Simulation summary

According to HSE, dysprosium tungsten boride (DyWB₄) (Pbam, no. 55) (remark: 4f levels left out) has a calculated VBM–CBM gap of 0.38 eV.
According to HSE, Mg₃NF₃ (Pm3̄m, no. 221) has a calculated VBM–CBM gap of 5.36 eV.
At the HSE level, holmium palladium oxide (Ho₂PdO₄) (Cmce, no. 64) (remark: 4f levels left out) shows a calculated VBM–CBM gap of 1.97 eV.
According to HSE, indium aluminum telluride (InAlTe₃) (Cm, no. 8) has a calculated VBM–CBM gap of 1.30 eV.
According to r2SCAN+rVV10, Sn3Se4 (C2/m) has a calculated VBM–CBM gap of 0.00 eV.
According to HSE, bismuth indium oxide (BiInO₄) (Cmmm, no. 65) has a calculated VBM–CBM gap of 0.78 eV.
Experimentally, TlInS2 (layered, C2/c) has a band gap of 2.28 eV (fundamental absorption edge). At the HSE level, TlSe-type TlInS₂ shows a calculated VBM–CBM gap of 1.40 eV.
At the r²SCAN level, Ti2C (R-3m) shows a calculated VBM–CBM gap of 0.00 eV.
As measured, Ag2CdGeS4 (orthorhombic) has a band gap of 2.32 eV. According to r2SCAN+rVV10, Ag2CdGeS4 (Pmn21) has a calculated VBM–CBM gap of 1.05 eV.
According to HSE, BaNdInO4 (P21/c) (remark: 4f levels left out) has a calculated VBM–CBM gap of 4.26 eV.
According to r²SCAN, Cu3Mo2O9 (Pnma) has a calculated VBM–CBM gap of 1.21 eV.
According to r²SCAN, SrTeO₄ (I4₁/a, no. 88) has a calculated VBM–CBM gap of 3.14 eV.
According to GGA-PBEsol, manganese palladium boride (Mn₂PdB) (Cmcm, no. 63) has a calculated VBM–CBM gap of 0.00 eV.
According to DD-RSH-CAM with spin-orbit coupling, SiBrCl₂ (P2₁/c, no. 14) has a calculated VBM–CBM gap of 7.87 eV.
At the r²SCAN level, NaCaP (P-62m) shows a calculated VBM–CBM gap of 1.74 eV.
According to r²SCAN, scandium nickel arsenide (ScNi₄As₂) (P4₂/mnm, no. 136) has a calculated VBM–CBM gap of 0.00 eV.